Simulation summary

| Compound | Space group | Case | lab value | Functional | Remark | Result |
|---|---|---|---|---|---|---|
| In₂Zn | Fm3̄m | - | - | HSE | - | bulk modulus B_0 44 GPa |
| Al₄Mn₄Si₃Ge | I4mm | without spin polarization | - | GGA-PBEsol | - | DOS within ~0.4 eV of E_F 0.948 states/eV per atom; energy referenced to the solution from a ferromagnetic initial guess 143.3 meV per Mn atom |
| ZrTi5AlP2 | Amm2 | - | - | HSE | - | DOS within ~0.2 eV of E_F 0.292 states/eV per atom |
| W₃Ta₅ | P4/mmm | -1.6% strain applied along the [001] axis | - | EAM (force field) | - | ΔE vs. the undeformed cell 2.767 meV atom⁻¹; tension-positive uniaxial stress -3.211 GPa |
| Ta11Mo | Immm | - | - | SOGGA11 | - | DOS within ~0.4 eV of E_F 1.266 states/eV per atom |
| D022 Mn3Ga | I4/mmm | - | ordered moment 3 μB (powder, for Mn, neutron diffraction) | GGA-PBEsol | not the ground state | DOS within ~0.2 eV of E_F 1.081 states/eV per atom; average electron speed at the Fermi level 1.991 10⁵ m/s; spin polarization ratio near the Fermi energy 37.47 %; maximum site-projected spin moment 1.899 μB |
| L21 AlCo₂Ta | - | +1% biaxial strain parallel to (110) | - | EAM (force field) | - | volume per atom 13.8 A^3/atom |
| BiScO₂ | R3̄m | - | - | MACE-MPA-0 (machine-learned potential) | - | stiffness matrix element C44 21.49 GPa; ν_VRH 0.332; longitudinal sound speed in the polycrystalline material 5.126 km s⁻¹; v_t (polycrystal) 2.573 km s⁻¹; Debye temperature from elastic wave velocities 340.3 K |
| Ba2NiO3F | P4/nmm | - | - | HSE | - | bulk modulus B_0 85 GPa |
| Al₄Cu₂Co | R3̄m | - | - | GGA-PBEsol | - | lattice parameter along the a axis 2.753 Å; unit cell dimension c 42.51 Å; ρ 5.246 g/cm3; nearest-neighbor distance averaged over all atoms 2.508 Å |
| plutonium dodecaboride (PuB₁₂) | Fm3̄m | +2% strain applied along the [001] axis | - | DFT-LDA | - | DOS within ~0.4 eV of E_F 0.297 states/eV per atom; spin polarization ratio near the Fermi energy 33.14 %; maximum site-projected spin moment 4.196 μB |
| Ni₂Mo₃Nb₄ | P3̄m1 | same cell size and shape as Nb₄Mo₃Ru₂ | - | HSE | - | DOS within ~0.2 eV of E_F 0.893 states/eV per atom |
| Zr2NiAu3 | P4mm | - | - | MACE-MPA-0 (machine-learned potential) | - | volume per atom 18.1 A^3/atom |
| Bi₂Sb₄O₈BrCl | I4/mmm | - | - | GGA-PBEsol | - | lowest Γ-point phonon frequency excluding acoustic modes (imaginary reported as negative) 51.56 cm^-1; relative permittivity ε_r (electronic contribution, averaged over directions) 7.352; mean long-wavelength refractive index 2.712 |
| Ti2NbMoSi4 | Pmmm | - | - | GGA-PBEsol | - | formation energy per atom -0.48 eV/atom |
| SnSbO₄ | I4̄m2 | same cell size and shape as SnBiO₄ | - | GGA-PBEsol | - | DOS within ~0.2 eV of E_F 0.219 states/eV per atom |